First-principles data

Formula & Space group & System & experimental value & Theory & Remark & Result \\
\hline
post-perovskite PtCaO3 & - & temperature: 300 & - & Boltzmann equation in r2SCAN & - & directionally averaged lattice thermal conductivity κL at 300 K from the r2SCAN phonon BTE 26.49 W m⁻¹ K⁻¹; lattice contribution to the thermal conductivity along the least conducting axis at 300 K, calculated by solving the BTE with the r²SCAN functional 12.13 W m⁻¹ K⁻¹; anisotropy factor κ_lat(max)/κ_lat(min) at T = 300 K from the BTE with the r2SCAN meta-GGA 3.78; r2SCAN Boltzmann-equation mean phonon linewidth relative to frequency at 300 K 0.72 %; off-diagonal share of the lattice thermal conductivity at 300 K from r2SCAN Boltzmann transport 0.74 % \\
CuAsTe & C2/c & - & - & r2SCAN+rVV10 & - & ρ 6.52 g/cc; signed distance to the hull of all other phases (positive above) 39 meV/atom; cohesive energy of the solid 3.23 eV per atom \\
Ga2CaP2 & P2/m & - & - & HSE & - & theoretical min. direct gap 1.40 eV \\
InPb2TlSe4 & Cmmm & - & - & r2SCAN, of the electrons alone, at long wavelengths & - & birefringence Δn 0.233; refractive index n 3.749 \\
Hf2CaN3 & C2/m & - & - & r²SCAN & - & polarization contrast in reflectance at 555 nm 2 points \\
Sn7Ir3O20 & Cmmm & - & - & r²SCAN & - & shear modulus of elasticity 94 GPa; Young's modulus (Y) 247 GPa \\
Ni6Zr7S14 & P3 & - & - & r²SCAN & - & ρ 5.03 g/cc; signed distance to the hull of all other phases (positive above) -1 meV/atom; cohesive energy of the solid 5.47 eV per atom \\
Nd3CaTe4 & R-3m & (01-15) surface & - & r²SCAN & - & surface energy γ 0.52 J m-2 \\
Co7As & P-6m2 & - & - & r²SCAN & - & atomic volume 11.1 Å^3/atom \\
Li2Mg3SnB4 & P-3m1 & - & - & r²SCAN & - & atomic volume 14.0 Å^3/atom \\
Sn19Zn3CdSr3Ba & R3m & - & - & r2SCAN+rVV10 & - & ρ 5.96 g/cc; signed distance to the hull of all other phases (positive above) 55 meV/atom; cohesive energy of the solid 3.23 eV per atom \\
OsSiS & Pmn21 & temperature: 300 & - & Boltzmann equation in the hybrid HSE06 & - & Tr(κph)/3 at 300 K at the HSE06 level 38.1 W m⁻¹ K⁻¹; lattice thermal conductivity along the least conductive direction at 300 K (BTE, HSE06) 34.28 W m⁻¹ K⁻¹; ratio of κL along the most conductive direction to that along the least conductive at 300 K (Boltzmann transport, HSE06) 1.30; average phonon broadening relative to mode frequency at 300 K from the BTE with the HSE06 hybrid functional 0.43 %; wave-like tunneling fraction of κL at 300 K from the Boltzmann transport equation with HSE06 0.19 % \\
TiLiO2 & I4_1/amd & (100) surface & - & r²SCAN & - & surface energy γ 1.10 J m-2 \\
Nb4Zr4AgBa4K3O24 & P-43m & temperature: 300 & - & Boltzmann equation in r2SCAN & - & lattice thermal conductivity (κxx + κyy + κzz)/3 at 300 K in r2SCAN 3.9 W m⁻¹ K⁻¹; lattice contribution to the thermal conductivity along the least conducting axis at 300 K, calculated by solving the BTE with the r²SCAN functional 3.90 W m⁻¹ K⁻¹; anisotropy factor κ_lat(max)/κ_lat(min) at T = 300 K from the BTE with the r2SCAN meta-GGA 1.00; r2SCAN average phonon linewidth-to-frequency ratio at 300 K 3.4 % \\
CuLiO & I4_1/acd & - & - & r²SCAN & without LO-TO splitting & highest-frequency Γ mode without LO–TO splitting 658 1/cm \\
TeSe2 & C2 & - & - & r2SCAN+rVV10 & - & LTC in the direction of easiest heat flow at 300 K from the phonon Boltzmann equation at the r2SCAN level 3.66 W m⁻¹ K⁻¹; κ_lat of a polycrystal with 50 nm grains normalised to the single-crystal value (vdW-corrected r2SCAN, T = 300 K) 68 % \\
Ga3Pd5Y2 & Cmc2_1 & - & - & r²SCAN & - & atomic volume 17.4 Å^3/atom \\
Lu2IBr5 & R3m & - & - & r²SCAN & - & formation enthalpy -1.99 eV per atom \\
TaCrO4 & P2/m & - & - & r2SCAN+U & - & atomic volume 11.5 Å^3/atom \\
NiCsO2 & P-1 & temperature: 300, mass of: Cs, mass: 39.0 & - & Boltzmann equation in r2SCAN+U, with Cs's mass set to 39 & - & mean phonon Γ/ω at 300 K (r2SCAN+U BTE, atomic mass of one species altered) 2.30 %; fraction of κL due to wave-like tunneling at 300 K from the r2SCAN+U Boltzmann transport equation with one element's atomic mass altered 22.29 %; ratio of four-phonon to total scattering for heat-transporting modes at T = 300 K in an r2SCAN+U BTE calculation with the mass of one atomic species altered 8.0 %; phonon mean free path at 50% cumulative lattice thermal conductivity at 300 K (BTE, r2SCAN+U, one element's mass changed) 9.0 nm \\
Ta6Sr3Si4O26 & P-62m & - & volume = 13.47 Å³/atom (diffraction) & r2SCANh & - & atomic volume 13.4 Å^3/atom \\
CuBS2 & Pna2_1 & - & - & r²SCAN & - & ρ 4.07 g/cc; signed distance to the hull of all other phases (positive above) -12 meV/atom; cohesive energy of the solid 4.44 eV per atom \\
Sc2NS & P6_3/mmc & - & - & r²SCAN & - & formation enthalpy -2.12 eV per atom \\
La3AlTe6 & Cmc21 & temperature: 900, carriers: holes, doping: 19 & - & r²SCAN & - & μh (AMSET, 900 K, second-best axis) 1 cm²/Vs; ratio of POP to total scattering rate for holes in the pristine crystal at T = 900 K 95 %; 1/τ_POP (holes, pure crystal, 900 K) 453.4 per ps; μh (p = 10¹⁹ cm⁻³, 900 K, AMSET) 1 cm²/Vs; AMSET electrical conductivity at 900 K for a hole concentration of 10¹⁹ cm⁻³ 2 S/cm; p-type PF_max (AMSET, best axis, 900 K) 3.0 μW/(cm K²) \\